Compound & Symmetry & Case & Theory & Remark & Result & experimental value \\
\hline
RbHf2W3N6 & P-6m2 & - & r2SCAN & - & shear modulus 109 GPa; Young's modulus 285 GPa & - \\
LaNiSi$_2$(100) surface & Cmcm & NM calculation & r2SCAN & - & surface energy 1.47 J/m2 & - \\
Ca$_2$YAu$_2$O$_4$Cl & P-3m1 & - & HSE06 & - & calculated band gap 3.75 eV & - \\
SnTe(21-30) surface & P6$_3$/mmc & - & r2SCAN+rVV10 & - & surface energy 0.38 J/m2 & - \\
RuBe$_3$ & P6$_3$/mmc & - & r2SCAN & - & volume 9.3 Å³/atom & - \\
BeMoN$_2$(10-10) surface & P6$_3$mc & - & r2SCAN & - & surface energy 2.39 J/m2 & - \\
Hf$_{26}$N$_{35}$ & C2/m & - & r2SCAN & - & density 10.74 g/cm³; energy above competing phases 43 meV/atom; cohesive energy 7.28 eV/atom; states at Fermi level 0.04 per eV per atom & - \\
TaTe2 & I4/mmm & - & r2SCAN & - & energy of formation -0.15 eV/atom & - \\
GaAlN2 & Pna21 & - & HSE06 & - & calculated least direct gap 4.39 eV & - \\
YHfAg$_6$(110) surface & P4mm & - & r2SCAN & - & work function 4.00 eV & - \\
MoO$_3$ & P6$_3$22 & - & HSE06 & - & calculated least direct gap 2.47 eV & MoO3 (orthorhombic alpha-MoO3, Pnma): smallest direct gap = 3.2 eV (nanostructure, diffuse reflectance spectroscopy) \\
Ti$_3$NbC$_4$(201) surface & Cmmm & - & r2SCAN & - & surface energy 1.64 J/m2 & - \\
CsSc$_3$S$_4$ & R-3m & - & r2SCAN+rVV10 & - & net moment 0.00 μB/atom & - \\
CaTbAlTe$_4$(100) surface & Pnma & - & r2SCAN+rVV10 & 4f levels left out & ionization energy 5.70 eV & - \\
Ba$_2$SrTi$_2$O$_7$ & R-3m & - & HSE06 & - & calculated least direct gap 5.16 eV; calculated band gap with spin-orbit coupling 5.13 eV & - \\
Zn2Al2S5 & I-4m2 & - & HSE06 & - & calculated least direct gap 2.96 eV & - \\
LaRhO3 & Pnma & - & HSE06 & - & net moment 0.00 μB/atom & - \\
TlTi6O4N4 & P-1 & (001) surface, slab: large & RPBE & - & adsorption energy of CO by RPBE -0.03 eV & - \\
La$_4$CuSb$_4$ & I-42m & - & r2SCAN & - & volume 31.9 Å³/atom & - \\
Lu$_2$NiGe$_6$ & C2/m & - & r2SCAN & - & volume 18.2 Å³/atom & - \\
Al3O4 & P21/m & - & r2SCAN+rVV10 & - & energy of formation -3.10 eV/atom & - \\
LiMn3Nb8O16 & P2 & - & r2SCAN & the magnetic order is undecided & net moment 0.52 μB/atom & - \\
K$_{12}$PbTi$_{11}$S$_{30}$ & P1 & - & r2SCANh & - & density 2.70 g/cm³ & - \\
Li2Sc3Zr5N9 & Pm & - & r2SCAN & - & energy of formation -1.85 eV/atom & - \\
Ru3Ir2ZnSi4 & R-3m & interstitial H & r2SCAN & in a cell of 30 atoms & binding energy of one added H atom -1.40 eV; volume that one added H atom takes up 5.7 Å³ & - \\
Rb2BaO2 & P-3m1 & - & r2SCAN & - & energy of formation -1.70 eV/atom & - \\
Sr$_2$NF & R-3m & - & r2SCAN & - & volume 18.8 Å³/atom & - \\
CuTe & R-3m & - & r2SCAN+D4 & - & volume 23.4 Å³/atom & CuTe (Pmmn): volume = 21.37 Å³/atom (diffraction) \\
Cu3Au-type TiIr$_3$ & - & - & r2SCAN & - & energy of formation -0.79 eV/atom & - \\
Be$_2$TiN$_2$ & P-3m1 & - & a learned potential, on a structure that the potential relaxed and DFT didn't & - & volume by a learned potential, on a structure that it relaxed and DFT didn't 7.53 Å³ per atom; formation energy by a learned potential, on a structure that it relaxed and DFT didn't -1.195 eV per atom; energy above rivals by a learned potential, on a structure that it relaxed and DFT didn't 153 meV per atom & - \\
PbY$_7$Bi$_8$Te$_{24}$ & R3m & - & RPBE & on (0001) & potential of zero charge in RPBE 0.94 V; double layer's capacitance in RPBE 9.5 μF/cm² & - \\
Al$_3$BC$_3$ & P-3c1 & - & the study of doping limits (r2SCAN, against HSE06's band edges) & - & p-type doping limit above the valence-band top 0.09 eV; n-type doping limit below the conduction-band bottom -0.21 eV & - \\